Q: What does PBEsol give for tetragonal Fe6GeNi [No. 123] (remark: doubtful)?
A: The unit-cell parameter c is 6.344 Å.

Q: What does r2SCAN give for tetragonal CoSn2 [No. 140] (+1% uniaxial deformation along [100])?
A: The unit-cell parameter c is 5.419 Å, the ρ_calc is 9.037 g/cc, the average nearest-neighbour interatomic distance is 2.713 Å, the shortest center-to-vertex distance in the Sn coordination polyhedron is 2.715 Å, the largest Sn–ligand distance in the first coordination shell is 3.444 Å and the avg. transverse strain εT is -0.210 %.
Experiment gives unstrained CoSn2 (C16 (CuAl2 type), I4/mcm) a = 6.361, c = 5.452 Å (X-ray diffraction).

Task: estimate the r2SCAN+D3(BJ) result for tetragonal N [No. 136] (remark: doubtful).
Answer: unit-cell parameter c 5.004 Å and average nearest-neighbour interatomic distance 1.107 Å

Q: What does HSE06 give for chalcopyrite AgGaS2 (+2% uniaxial deformation along [100])?
A: The unit-cell parameter c is 10.35 Å, the ρ_calc is 4.605 g/cc, the average nearest-neighbour interatomic distance is 2.361 Å, the shortest center-to-vertex distance in the Ga coordination polyhedron is 2.289 Å, the largest Ga–ligand distance in the first coordination shell is 2.293 Å and the avg. transverse strain εT is -0.796 %.
In experiments on unstrained AgGaS2 (I-42d), the density is 4.7 g/cm³. In experiments on unstrained AgGaS2 (chalcopyrite, I-42d), a = 5.755, c = 10.28 Å (298 K).

Task: estimate the r2SCAN result for rhombohedral AlInN5Sc3 [No. 160] ((10-10) biaxial strain, ε = +1.5%).
Answer: unit-cell parameter c 38.94 Å, ρ_calc 5.090 g/cc, average nearest-neighbour interatomic distance 2.197 Å, shortest center-to-vertex distance in the In coordination polyhedron 2.286 Å, largest In–ligand distance in the first coordination shell 2.323 Å and εzz (z normal to the (10-10) plane) -0.856 %

Task: estimate the PBEsol result for tetragonal GeO4Si [No. 113] ((100) biaxial strain, ε = +1.6%).
Answer: unit-cell parameter c 5.670 Å, ρ_calc 5.205 g/cc, average nearest-neighbour interatomic distance 1.811 Å, shortest center-to-vertex distance in the O coordination polyhedron 1.793 Å, largest O–ligand distance in the first coordination shell 1.898 Å and εzz (z normal to the (100) plane) -1.558 %

Q: What does r2SCAN give for Cu3Ag3In2 [R-3m] (+1.5% biaxial strain in the (10-10) plane)?
A: The unit-cell parameter c is 13.93 Å, the ρ_calc is 9.462 g/cc, the average nearest-neighbour interatomic distance is 2.819 Å, the shortest center-to-vertex distance in the Cu coordination polyhedron is 2.819 Å, the largest Cu–ligand distance in the first coordination shell is 2.907 Å and the εzz (z normal to the (10-10) plane) is -2.432 %.

Task: estimate the r2SCAN result for tetragonal CuIr4Sb3Sr2 [No. 115] (remark: doubtful).
Answer: unit-cell parameter c 10.97 Å

Task: estimate the HSE06 result for chalcopyrite CdP2Sn ((100) biaxial strain, ε = -1%).
Answer: unit-cell parameter c 11.47 Å, ρ_calc 4.821 g/cc, average nearest-neighbour interatomic distance 2.525 Å, shortest center-to-vertex distance in the P coordination polyhedron 2.507 Å, largest P–ligand distance in the first coordination shell 2.575 Å and εzz (z normal to the (100) plane) 1.079 %
When unstrained CdP2Sn (I-42d) is measured, a = 5.9, c = 11.52 Å. When unstrained CdP2Sn (chalcopyrite, I-42d) is measured, the density is 4.85 g/cm³ (298 K, X-ray).

Task: estimate the r2SCAN result for tetragonal Hg2Mg2Sr [No. 139] ((100) biaxial strain, ε = +0.8%).
Answer: unit-cell parameter c 12.90 Å, ρ_calc 6.761 g/cc, average nearest-neighbour interatomic distance 2.997 Å, shortest center-to-vertex distance in the Sr coordination polyhedron 3.514 Å and largest Sr–ligand distance in the first coordination shell 3.972 Å

Task: estimate the r2SCAN result for rhombohedral N2TiV [No. 166] (+2.4% uniaxial deformation along [11-20]).
Answer: unit-cell parameter c 14.30 Å, ρ_calc 5.734 g/cc, average nearest-neighbour interatomic distance 2.075 Å, shortest center-to-vertex distance in the Ti coordination polyhedron 2.084 Å, largest Ti–ligand distance in the first coordination shell 2.108 Å and avg. transverse strain εT -0.610 %

Task: estimate the r2SCAN result for hexagonal AsC2Ti3 [No. 194] ((10-10) biaxial strain, ε = -3%).
Answer: unit-cell parameter c 16.41 Å, ρ_calc 5.700 g/cc, average nearest-neighbour interatomic distance 2.178 Å, shortest center-to-vertex distance in the Ti coordination polyhedron 2.082 Å, largest Ti–ligand distance in the first coordination shell 2.252 Å and εzz (z normal to the (10-10) plane) 2.713 %